DFT results

| Crystal | Space group | System | measured | Functional | Remark | Result |
|---|---|---|---|---|---|---|
| Ta7Pd6 | No. 166 | - | - | r2SCAN meta-GGA | - | bulk modulus B_0 229 GPa |
| BeCdHgSe3 | No. 156 | under biaxial strain of -1% in the (0001) plane | - | HSE06 hybrid DFT | - | theoretical smallest valence-to-conduction band gap at the same k-point 1.177 eV; m_h* (harmonic average over directions) 0.272 m_e; E_strained − E_unstrained 1.509 meV/atom; average of the two in-plane principal stresses (tension taken as positive) -0.890 GPa |
| Ga4Al4Te3SeS4 | No. 156 | ε_[11-20] = -1.5%, uniaxial | - | HSE06+D3 | - | mean ε_trans 0.463 % |
| Sc2Ni9Ga | No. 123 | - | - | MACE-MPA-0 (machine-learned potential) | - | lowest q = 0 optical phonon frequency ν_opt (minus sign if imaginary) 93.26 cm^-1 |
| CrPt4Zn | No. 123 | - | - | HSE06 hybrid DFT | not the ground state | magnetic moment per atom 0.54 μB per atom |
| Co6SnTeSe | No. 107 | ferromagnetic | - | HSE06 hybrid DFT | - | theoretical energy band gap 0.00 eV |
| CuBiO2 | No. 11 | under biaxial strain of -1.5% in the (001) plane | - | PET-OMAD-S (machine-learned potential) | - | atomic volume 15.8 Å³/atom |
| Ba2MgSO6 | No. 225 | - | - | SevenNet-0 (machine-learned potential) | without LO-TO splitting | highest phonon wavenumber at q = 0 (without LO–TO splitting) 776 cm^-1 |
| NbCo2Sb | Fm-3m | - | - | PBEsol+DMFT | - | theoretical energy band gap 0.00 eV |
| MgSnH6 | No. 149 | - | - | GGA-PBEsol | doubtful | ε(0) 14.5 |
| W2RuCu | No. 123 | - | - | r2SCAN meta-GGA | - | C13 220.0 GPa; C33 399.5 GPa; C44 151.6 GPa; VRH Poisson's ratio 0.330 |
| HgSe | No. 139 | - | HgSe (sphalerite, F-43m): formation enthalpy -58.6 kJ/mol, or -0.304 eV/atom | RPA@r²SCAN | doubtful: it includes the strain energy of another functional's geometry | heat of formation 0.02 eV per atom |
| Y3PdZn2 | No. 123 | - | - | MS-PBEl | doubtful: it includes the strain energy of another functional's geometry | heat of formation -0.57 eV per atom |
| Ta3As2 | No. 83 | - | - | DFT-LDA | - | theoretical energy band gap 0.00 eV |
| LiC2Se2 | No. 12 | - | - | GGA-PBEsol | doubtful | β (conventional cell) 99.44 degrees |
| fergusonite LaNbO4 | C2/c | - | optical gap 4.35 eV (from a fit that allows for excitons, at an unstated temperature, by diffuse reflectance, on a powder) | HISS | - | theoretical smallest valence-to-conduction band gap at the same k-point 6.285 eV; m_h* (harmonic average over directions) 1.648 m_e |
| rock-salt ScN | - | under biaxial strain of +0.75% in the (110) plane | - | OFR2 | - | E_strained − E_unstrained 1.684 meV/atom; average of the two in-plane principal stresses (tension taken as positive) 3.635 GPa |
| Cu5CoPd3Pt | No. 25 | - | - | GGA-PBEsol | - | magnetic moment per atom 0.21 μB per atom |
| CdGeZn2O4 | P2/m | - | - | HSE06+BSE | - | median optical excitation energy 5.382 eV |
| ReFeGe | No. 194 | - | - | MGGAC | - | magnetic moment per atom 1.02 μB per atom |
| CsGeO6I | No. 149 | - | - | AM05 | - | lowest q = 0 optical phonon frequency ν_opt (minus sign if imaginary) 54.40 cm^-1 |
| MgZn5Se6 | No. 146 | - | - | MACE-MPA-0 (machine-learned potential) | - | lowest q = 0 optical phonon frequency ν_opt (minus sign if imaginary) 52.06 cm^-1 |
| Hf6CoSe2 | No. 189 | ε_[1-100] = +2.4%, uniaxial | - | MACE-MPA-0 (machine-learned potential) | - | atomic volume 19.0 Å³/atom |
| Fe2NiSn | No. 123 | - | - | HSE06 hybrid DFT | without LO-TO splitting | highest phonon wavenumber at q = 0 (without LO–TO splitting) 251 cm^-1 |